First-principles data

Compound & Symmetry & Case & Theory & Calculated energy band gap [eV] & experimental value \\
\hline
Sr$_{2}$Bi$_{3}$RuO$_{12}$ & C2, monoclinic & - & HSE06 & 2.3 & - \\
CsVN$_{2}$ & Fd$\bar{3}$m, cubic & - & HSE06 & 1.3 & - \\
CoSbO$_{3}$ & P2$_{1}$, monoclinic & - & r²SCAN+U+rVV10 & 2.5 & - \\
YMo & P21/c & - & r2SCAN & 0.0 & - \\
PbHg$_{2}$F$_{6}$ & Cmce, orthorhombic & - & HSE06 & 2.8 & - \\
ThTe$_{2}$I$_{2}$ & C2/m, monoclinic & - & HSE06 & 1.4 & - \\
MnZnGa & P4/nmm, tetragonal & - & r2SCAN & 0.0 & - \\
LiNiGa2 & Fm-3m & - & r2SCAN & 0.0 & - \\
BaIr2O5 & P-1 & - & r²SCANh & 1.1 & - \\
Cs$_{3}$FeI$_{3}$Br$_{2}$F & Pc, monoclinic & - & HSE06 & 2.3 & - \\
Pd$_{6}$B & P$\bar{3}$m1, trigonal & without spin polarization & r2SCAN & 0.0 & - \\
ordered Sn$_{0.5}$Si$_{0.5}$O$_{2}$ & P2$_{1}$, monoclinic & - & r²SCAN+rVV10 & 1.8 & - \\
Cu3Nb2N3S & Pc & - & r²SCAN+rVV10 & 0.1 & - \\
K$_{4}$NaBi$_{11}$Fe$_{12}$O$_{38}$ & I$\bar{4}$m2, tetragonal & - & r²SCAN+rVV10 & 1.4 & - \\
niobium dioxide & P2$_{1}$/c, monoclinic & - & HSE06 & 1.2 & NbO2 (I41/a): band gap 0.88 eV \\
lithium borocarbide & F$\bar{4}$3m, cubic & - & HSE06 & 2.7 & - \\
HfNi$_{4}$As$_{4}$ & I4/mmm, tetragonal & - & r²SCAN+rVV10 & 0.0 & - \\
ScFe$_{2}$Ge & P6$_{3}$/mmc, hexagonal & - & PBEsol & 0.0 & - \\
La$_{2}$MgPtSe$_{5}$ & Pmc2$_{1}$, orthorhombic & - & r²SCAN+rVV10 & 1.0 & - \\
HgReCl$_{6}$ & P$\bar{3}$1c, trigonal & - & r²SCAN+rVV10 & 1.5 & - \\
SnS$_{3}$ & P2$_{1}$/m, monoclinic & - & HSE06 & 1.3 & - \\
Sc$_{2}$I$_{2}$Br & C2/m, monoclinic & - & HSE06 & 0.8 & - \\
Cu$_{2}$SiO$_{4}$ & I$\bar{4}$2m, tetragonal & - & HSE06 & 3.5 & - \\
copper(II) thiocyanate & P$\bar{1}$, triclinic & - & HSE06 & 2.2 & optical gap 1.3 eV (give or take 0.1, at an unstated temperature, by diffuse reflectance, on a powder) \\